Calculated properties

CsPdBr$_3$ (C2/m), +1.5% (100) biaxial strain by r²SCAN => lattice constant a 7.380 Å, unit-cell edge length b 11.03 Å, length of lattice vector c 9.400 Å, mass density 4.181 g/cm³, avg. NN distance r$_{NN}$ 2.672 Å, min. Br–1NN distance 2.429 Å
Cu3AsS4 (P-43m), -1% uniaxial strain along [110] by r²SCAN => mean atomic volume 18.1 A^3/atom; vs experimental value: unstrained Cu3AsS4 (Pmn21): volume = 18.46 Å³/atom (diffraction)
NaHS (P2$_1$/m) by HSE06 => theoretical min. direct gap 4.384 eV
ScGaAl$_2$N$_4$ (P3m1), under uniaxial strain of -0.5% in the [0001] direction by r2SCAN0 => theoretical band-gap energy 5.09 eV
Sr$_2$Ga$_3$Al (Cm) by PET-MAD-S 1.6 (machine-learned potential) => softest optical mode frequency at q = 0 (negative if unstable) 85.48 cm^-1
LiZrNO (Pmmn) by SevenNet-l3i5+D3(BJ) (machine-learned potential) (remark: doubtful: the cell is unstable against strain in DFT) => B$_0$ 127 GPa
Pd6InSb (P-6m2) by PBEsol (remark: without LO-TO splitting) => highest optical phonon frequency at Γ 210 cm^-1
Hf2NbV5S12 (P1), +1.2% biaxial strain in the (001) plane by MACE-MPA-0 (machine-learned potential) => mean atomic volume 20.0 A^3/atom
MoNAs (Cmc21) by LDA => N(E) within ~0.2 eV of E$_F$ 0.350 states/eV per atom
NbZr$_4$Zn$_3$ (P4/mmm) by PBEsol => mass density 7.394 g/cm³, avg. NN distance r$_{NN}$ 2.876 Å, lattice constant a 3.369 Å, length of lattice vector c 12.94 Å, mean bond length between the Nb site and its 12 nearest neighbours 3.035 Å
Al2AsBi (I-42d) by optB88-vdW => theoretical band-gap energy 0.62 eV
Zn$_2$InPN$_4$ (I$\bar{4}$) by PBEsol => elastic tensor component C$_{33}$ 255.3 GPa, elastic tensor component C$_{44}$ 115.6 GPa, Poisson's ratio (Voigt–Reuss–Hill average) 0.295, longitudinal acoustic velocity (polycrystalline average) 6.920 km s⁻¹, S-wave velocity of the polycrystalline material 3.731 km s⁻¹, elastic Debye temperature θ$_D$ 550.2 K
ScAu$_5$ (P$\bar{6}$2m) by HSE06 (remark: without LO-TO splitting) => highest optical phonon frequency at Γ 199 cm^-1
InClBr2 (Cm) by rVV10 => mean atomic volume 30.2 A^3/atom
HfTiAsP (P$\bar{6}$m2) by MACE-MPA-0 (machine-learned potential) => softest optical mode frequency at q = 0 (negative if unstable) 79.59 cm^-1
BaAuIn2Si (I4mm) by HSEsol => mean atomic volume 24.3 A^3/atom